DFT results

Compound & Space group & System & Theory & Remark & Result & lab value \\
\hline
rhombohedral NaMnCl3 & No. 148 & +3% equibiaxial strain in (11-20) & r²SCAN & - & calculated band-gap energy 3.47 eV & - \\
trigonal MgCd2S3 & No. 156 & +1.2% equibiaxial strain in (0001) & PBEsol & - & perpendicular strain ε_⊥ along the (0001) normal -1.062 % & - \\
rhombohedral ZnGeN2 & No. 166 & - & PBEsol & - & volume per atom 9.5 Å³/atom & ZnGeN2 (Pna21): volume = 11.40 Å³/atom (diffraction) \\
rhombohedral CuGaC4PN3 & No. 160 & - & r²SCAN+D3(BJ)-ATM & doubtful: the cell and its end members may not have kept one structure & ΔH_mix relative to CuGaC4N4 (P-43m) and CuGaC4P4 (P-43m) -34.32 meV atom⁻¹ & - \\
Rh3IrAl4 & P4/mmm & - & BEEF-vdW & - & volume per atom 13.7 Å³/atom & - \\
BiSeI & C2/m & - & PET-OMAD-S+D3(BJ) (machine-learned potential) & - & volume per atom 29.5 Å³/atom & BiSeI (Pnma): volume = 32.34 Å³/atom (293 K, diffraction) \\
rhombohedral NaGeAs & No. 160 & - & PBEsol & - & lowest ω_opt(Γ) (< 0 if imaginary) 100.3 cm-1 & - \\
orthorhombic ZrTiC & No. 59 & - & HSE06 & - & D(E) averaged from about 0.2 eV below to about 0.2 eV above E_F 0.501 states/eV per atom & - \\
rhombohedral MgBeZn2Te4 & No. 160 & -0.8% equibiaxial strain in (10-10) & HSE06 & - & calculated band-gap energy 2.61 eV & - \\
scheelite-type PbMoO4 & - & 3 GPa & r²SCAN & - & cell length a 5.402 Å; c-axis lattice parameter 11.86 Å; mass per unit volume 7.047 g cm⁻³; average nearest-neighbor distance 1.907 Å; shortest bond length from Pb to its first coordination sphere 2.573 Å; distance from Pb to its farthest first-shell neighbor 2.599 Å & PbMoO4 (I41/a) at ambient pressure: a = 5.41, c = 12.08 Å, density = 6.92 g/cm³ (293 K) \\
MgZrTa & Cmme & - & TM & - & D(E) averaged from about 0.2 eV below to about 0.2 eV above E_F 0.983 states/eV per atom & - \\
rhombohedral CaYIrRh3 & No. 160 & +2.4% shear, axes [0001] and [1-100] & CHGNet 0.3.0 (machine-learned potential) & without LO-TO splitting & maximum zone-center phonon frequency (no LO-TO splitting) 196 cm-1 & - \\
cubic Ba2TiMnO6 & No. 225 & - & r²SCAN+rVV10 & not the ground state & ΔE_f -3.06 eV per atom & - \\
MnP-type PdSi & Pnma & -3.6% biaxial strain in the (100) plane, other dimensions held & r²SCAN & without LO-TO splitting & maximum zone-center phonon frequency (no LO-TO splitting) 420 cm-1 & - \\
SrCaZnBi2 & Cmc21 & - & r²SCAN & - & ΔE_f -0.84 eV per atom & - \\
monoclinic Lu2B2O4SeS & No. 8 & - & r²SCAN+D3(BJ) & doubtful: it includes the strain energy of another functional's geometry & ΔE_f -2.70 eV per atom & - \\